First-principles data

1. orthorhombic Cd2Hg2SSe2Te in Amm2: vdW-DF-C09 volume per atom 29.4 Å^3/atom
2. cubic MnFe7 in Im-3m: HSE06 density of states N(E) averaged over approximately EF ± 0.2 eV 0.443 states/eV per atom, near-EF spin polarization -51.64 %, largest atomic spin magnetic moment 3.931 μ_B
3. monoclinic TeSe3O8 in Pm, uniaxial strain ε = +2% along [010]: r2SCAN+rVV10 energy at which optical absorption first reaches 10 per micrometre 4.263 eV, spectral reflectance at 589 nm 14.24 %, RI at 589 nm 2.212, k (589 nm) 0.000, RI at 193 nm 2.096, k (193 nm) 1.520
4. orthorhombic CeNiAlGa3 in Cmcm, at the lattice parameters of CeNiAlSi3: PBEsol density of states N(E) averaged over approximately EF ± 0.4 eV 1.208 states/eV per atom
5. monoclinic C6H9N3O2 in P21: rVV10 compression modulus 19 GPa [measured: bulk modulus = 11.6 GPa (single crystal, 298 K, high-pressure single-crystal X-ray diffraction)]
6. rhombohedral NiCr2SnO6 in R3, (11-20)-plane biaxial strain: -0.75%: r2SCAN volume per atom 10.3 Å^3/atom
7. monoclinic KAuCdS2 in P2/c, uniaxial strain ε = +0.5% along [100]: r2SCAN directional harmonic mean hole mass ⟨1/mh*⟩⁻¹ 0.955 m_e, ΔE vs. the undeformed cell 0.027 meV atom⁻¹, σ_uniaxial (tensile > 0) 0.112 GPa
8. U2CoS5 in C2/c, +4.5% biaxial strain in the (001) plane: MS-PBEl density of states N(E) averaged over approximately EF ± 0.4 eV 0.956 states/eV per atom, near-EF spin polarization 98.61 %, largest atomic spin magnetic moment 1.894 μ_B
9. monoclinic C8H18As2O4 in C2/m, at 2 gigapascals: HSE06+D3 maximum first-shell As–neighbour separation r_max 1.508 Å, volumetric change -12.83 %
10. tetragonal Rb3NbO4 in I-42m, (100)-plane biaxial strain: +3%: vdW-DF-C09 volume per atom 24.2 Å^3/atom
11. rhombohedral KRuO3 in R-3, (0001) biaxial strain, ε∥ = +4.5%, ε⊥ = 0: PBEsol (remark: doubtful: the average over energy may be far from the value at the Fermi level itself, and can even change the other way) density of states N(E) averaged over approximately EF ± 0.2 eV 0.543 states/eV per atom
12. monoclinic Fe2Co2Cu5Au3 in Cm, (001)-plane biaxial strain: -1.5%: HSE12s density of states N(E) averaged over approximately EF ± 0.4 eV 0.236 states/eV per atom, near-EF spin polarization -8.61 %, largest atomic spin magnetic moment 3.521 μ_B
13. tetragonal NaHg2GaS4 in I-42m, (001)-plane biaxial strain: +1.5%: DD-r2SCANH theoretical minimum direct band gap 1.773 eV
14. matlockite-type bismuth oxybromide, (001)-plane biaxial strain: -3%: HSE06+D3 energy at which optical absorption first reaches 10 per micrometre 4.675 eV, spectral reflectance at 589 nm 16.86 %, RI at 589 nm 2.393, k (589 nm) 0.000, RI at 193 nm 2.774, k (193 nm) 1.899 [measured: BiOBr (layered BiOBr, P4/nmm): refractive index = 2.2 (nanostructure, at 1550 nm, in the basal plane, spectral ellipsometry)]
15. B1 potassium bromide, uniaxial strain ε = -1.5% along [111]: PBEsol lowest optical phonon frequency at Γ (imaginary shown as negative) 112.2 cm⁻¹, one-third of the trace of the high-frequency dielectric tensor 2.621, directionally averaged long-wavelength refractive index 1.619, optical birefringence (extraordinary minus ordinary) -0.002 [measured: unstrained KBr (Fm-3m): refractive index = 1.53 (infrared); unstrained KBr (NaCl structure, Fm-3m): electronic permittivity = 2.33 (square of refractive index)]
16. Nb2ReS4Se2 in P3m1: HSE06+D3(BJ) (remark: doubtful: it includes the strain energy of another functional's geometry) formation energy -0.86 eV per atom
17. Al5N3PAs in Imm2: PBEsol density of states N(E) averaged over approximately EF ± 0.4 eV 0.060 states/eV per atom
18. orthorhombic Al4N2AsSb in Pmm2, (100) biaxial strain, ε∥ = +2%, ε⊥ = 0: r2SCAN (remark: doubtful: the k-mesh, or the interpolation on it, may be too coarse) ΔE vs. the undeformed cell 10.10 meV atom⁻¹, mean in-plane normal stress in the tension-positive convention 4.385 GPa
19. cubic LiZrNiIn in P-43m: MACE-MPA-0 (machine-learned potential) formation energy -0.25 eV per atom
20. 8H-ZnS in P63mc, +2.4% biaxial strain in the (11-20) plane: MACE-MPA-0 (machine-learned potential) volume per atom 20.8 Å^3/atom [measured: unstrained ZnS (8-layer polytype, P63mc): volume = 19.71 Å³/atom (diffraction)]
21. Ta4InC2As in P-6m2: MS-B86bl volume per atom 14.8 Å^3/atom
22. orthorhombic carbon disulfide (CS2) in Pbcn: LDA directional harmonic mean hole mass ⟨1/mh*⟩⁻¹ 0.842 m_e
23. orthorhombic V4O9 in Pnma, uniaxial strain ε = +1.5% along [010]: LDA density of states N(E) averaged over approximately EF ± 0.4 eV 0.309 states/eV per atom, near-EF spin polarization 38.27 %, largest atomic spin magnetic moment 0.934 μ_B
24. tetragonal Fe9Co2Ni in P4/mmm: TASK net spin moment 2.49 Bohr magnetons per atom
25. orthorhombic Ni3GeS4 in Pmm2: PBEsol lowest optical phonon frequency at Γ (imaginary shown as negative) 67.32 cm⁻¹
26. trigonal RaBi2O6 in P-31m, at the lattice parameters of RaSb2O6: TASK average electron effective mass 0.55 m_e
27. triclinic In4SiGeS10 in P1: LDA theoretical band-gap energy 1.64 eV
28. perovskite thallium manganese fluoride, uniaxial strain ε = +2% along [001]: B3PW91 theoretical band-gap energy 4.44 eV
29. orthorhombic tungsten diphosphide (WP2) in Cmc21, sheared by +3.6% between the [100] and [001] axes: r2SCAN theoretical band-gap energy 0.00 eV [measured: unstrained WP2 (Cmc21): band gap = 0 eV (a metal, no gap)]
30. cubic PtNi3Al4 in Im-3m: WC theoretical band-gap energy 0.00 eV
31. Sn5SSe3Te in I4mm, +2% uniaxial strain along [001], other dimensions held: HSE06 theoretical band-gap energy 0.27 eV
32. tetragonal LiSr2AgO4 in P4/mmm: WC (remark: doubtful) directional harmonic mean hole mass ⟨1/mh*⟩⁻¹ 1.651 m_e